DFT results

At the PET-MAD-S 1.6 (machine-learned potential) level, Pb2STe [R-3m, No. 166] shows an energy per atom referenced to the P3m1 structure of -53.26 meV per atom. Experiment gives unstrained SiC (3C (zinc blende), F-43m) a highest zone-centre phonon of 797.5 cm⁻¹ (292 K, FTIR reflectance). According to GFN1-xTB (tight binding), 3C-SiC (+1.5% biaxial strain in the (001) plane, other dimensions held) (remark: without LO-TO splitting) has a highest-frequency Γ mode without LO–TO splitting of 656 cm^-1. At the GGA-PBEsol level, RbLiTaNbO6 [R3m] shows an E_f of -2.6 eV/atom. According to PBE+D3(BJ), WMoS2Te2 [P-6m2, No. 187] (at 2 GPa) has a min. optical phonon freq. at Γ (imag. as negative) of 36.50 cm^-1.